{"compound": "LiBeN", "space_group": "P21/c", "method": "r2SCAN", "volume [Å³ per atom]": 8.4, "measured": "volume 8.58 Å³/atom (diffraction)"}
{"compound": "Mg₄ZnSe₅", "space_group": "P2₁", "system": "temperature: 300", "method": "derived from AMSET without the carriers' screening of phonons (r2SCAN's bands fitted to HSE06's, with spin-orbit coupling), and from the phonons' Boltzmann equation (r2SCAN)", "peak figure of merit with electrons at 900 K for the lattice scaled from 300 K": 0.095}
{"compound": "Ca₄Bi₂O₉(0001) surface", "space_group": "P3̄c1", "method": "r2SCAN", "ionization potential [eV]": 4.47}
{"compound": "La₂Si₃O₉", "space_group": "P1̄", "method": "r2SCAN+rVV10", "net moment [μB per atom]": 0.00}